Task: estimate the DFT-LDA result for GdPt2 (space group Fd-3m).
Answer: spin moment of Gd 6.90 μB

Task: estimate the LAK result for GdRh₂Si₂ (space group I4/mmm).
Answer: spin moment of Gd 7.12 μB

Q: What does revPBE+D3 give for C15 GdFe₂?
A: The spin moment of Gd is 7.26 μB and the spin moment of Fe is 1.89 μB.

Task: estimate the HSE06+D3 result for Ba₂GdInTe₅ (space group Cmc2₁).
Answer: spin moment of Gd 7.04 μB

Task: estimate the revPBE+D3 result for LiGdF4 (space group I41/a).
Answer: spin moment of Gd 6.83 μB

Q: What does HSEsol give for BaGd₂ZnO₅ (space group Pnma)?
A: The spin moment of Gd is 6.87 μB.

Q: What does B3LYP give for Gd₅Si₃ (space group P6₃/mcm)?
A: The spin moment of Gd is 7.31 μB.

Q: What does rev-vdW-DF2 give for Ca₄GdO(BO₃)₃ (space group Cm)?
A: The spin moment of Gd is 6.78 μB.

Task: estimate the HSE06+D3 result for GdN (space group Fm-3m).
Answer: spin moment of Gd 6.93 μB
When GdN (Fm-3m) is measured, the ordered moment is 7 μB (film, 79.4 nm, for Gd, SQUID saturation magnetisation).

Q: What does r2SCAN+rVV10 give for GdPd (space group Cmcm)?
A: The spin moment of Gd is 7.13 μB.

Task: estimate the HSE06+D3 result for Gd₂CuO₄ (space group I4/mmm).
Answer: spin moment of Gd 6.85 μB and spin moment of Cu 0.65 μB

Task: estimate the BEEF-vdW result for GdAlO₃ perovskite.
Answer: spin moment of Gd 6.83 μB
When GdAlO3 (Pnma) is measured, the ordered moment is 6.1 μB (for Gd, below 0.83 of the Néel temperature, neutron diffraction).